RPBE gives wurtzite cadmium selenide [P63mc, No. 186] (remark: without LO-TO splitting) an ω_max(Γ) of 164 1/cm.
B3LYP predicts that AlC3Ta4 MAX phase has a volume of 13.0 Å³/atom. As measured, it has a volume of 12.64 Å³/atom (293 K, diffraction).